First-principles data

Pb4CdS3Se2 (I4mm) | r2SCAN+SOC | calculated energy gap 0.45 eV
zinc-blende CdS (F-43m, No. 216), biaxial ε_∥ = +1%, (111) plane | SCAN | calculated energy gap 1.35 eV; vs expt.: unstrained CdS (sphalerite, F-43m): band gap = 2.4 eV
Ti2Pt2NiCuAl2 (P-4m2, No. 115), -3% [001] uniaxial strain | PBEsol | calculated energy gap 0.00 eV
MnCo intermetallic (Pm-3m, No. 221), +3.6% (110) biaxial strain, out-of-plane dimension fixed | r²SCAN | calculated energy gap 0.00 eV
InGa4P2As3 (R3m, No. 160), biaxial ε_∥ = +2.4%, (0001) plane | AM05 | calculated energy gap 0.38 eV
Ta3Pd2Zn (P4mm) | MGGAC | calculated energy gap 0.00 eV
Cd3Cu3S2Se4 (P-3m1, No. 164) | HSE06 | calculated energy gap 0.00 eV
chalcopyrite MgSiAs2 | HSE06 | calculated energy gap 1.84 eV; vs expt.: optical gap = 1.83 eV (at an unstated temperature)
TiGaN2 (titanium gallium nitride) (P4/mmm, No. 123) | LDA | calculated energy gap 0.00 eV
ScGa2AlN4 (P-42m) | HSE06 | calculated energy gap 3.82 eV
BaLaSi2 (Cmcm) | HISS | calculated energy gap 0.00 eV
W4GaGeC2 (P-6m2, No. 187), in the V4GaGeC2 lattice | LDA | calculated energy gap 0.00 eV
LuInSe2 (lutetium indium selenide) (R3m, No. 160) | HSE06 | calculated energy gap 1.06 eV
K2PtF6 (potassium platinum fluoride) (Fm-3m, No. 225) | HSE12s | calculated energy gap 5.55 eV
Al5P3As2 (Cm, No. 8), external pressure of 2 GPa | PBEsol | calculated energy gap 1.27 eV
ScPO4 (Cmmm, No. 65) | DSH | calculated energy gap 4.48 eV; vs expt.: ScPO4 (I41/amd): optical gap = 7.5 eV (powder, exciton peak in VUV luminescence excitation spectrum)
YHS2 (Pmn2_1, No. 31) | HSE06+D3 | calculated energy gap 3.34 eV
2H-Ag, +2% (11-20) biaxial strain, out-of-plane dimension fixed | HSE06 | calculated energy gap 0.00 eV; vs expt.: unstrained Ag (phase not stated): band gap = 0 eV (a metal, no gap)
TaMoSe2Te2 (P3m1, No. 156), biaxial ε_∥ = +0.8%, (0001) plane | r²SCAN | calculated energy gap 0.00 eV
MgVGe (P4/nmm), at 4 GPa | HSEsol | calculated energy gap 0.00 eV
LaY2LuO6 (lanthanum yttrium lutetium oxide) (P3m1, No. 156), biaxial ε_∥ = -1%, (0001) plane | HSE06 | calculated energy gap 5.52 eV
ZnTe (F-43m) | HSE06 | calculated energy gap 2.25 eV; vs expt.: band gap = 2.39 eV (2 K)
θ-Al2O3 (C2/m), -1% biaxial strain in the (001) plane | HSE06 | calculated energy gap 6.69 eV; vs expt.: unstrained Al2O3 (θ, C2/m): band gap = 7.4 eV
CSe2 (Cmce, No. 64), external pressure of 3 GPa | HISS | calculated energy gap 2.36 eV
AlBP2 (Pmn2_1, No. 31), +2.4% [001] uniaxial strain | evGW0@r2SCAN | calculated energy gap 1.49 eV
ZrNbSe4 (zirconium niobium selenide) (P2/m, No. 10) | r2SCAN+rVV10 | calculated energy gap 0.00 eV
TaRe3S4Se4 (P3m1, No. 156) | HSE06+D3(BJ) | calculated energy gap 0.00 eV
InAlN2 (indium aluminum nitride) (R-3m, No. 166), biaxial ε_∥ = +2.4%, (0001) plane | HSE06 | calculated energy gap 2.67 eV; vs expt.: Al0.5In0.5N (alloy, wurtzite, P63mc): optical gap = 2.56 eV (film, sputtered on sapphire, degenerate n-type 10^20-10^21 cm-3, Burstein-Moss shifted)
Sc2GaN3 (scandium gallium nitride) (Immm, No. 71), +2.4% (001) biaxial strain, out-of-plane dimension fixed | vdW-DF-cx | calculated energy gap 0.86 eV
Cs3RbCu2P2 (cesium rubidium copper phosphide) (Pm, No. 6) | DD-r2SCANH | calculated energy gap 1.93 eV
Al2BP2As (I-4m2, No. 119), [100] axis strained by +2%, remaining dimensions unchanged | r²SCAN | calculated energy gap 0.92 eV
HfTi4ZrN6 (P4/mmm) | mBEEF | calculated energy gap 0.00 eV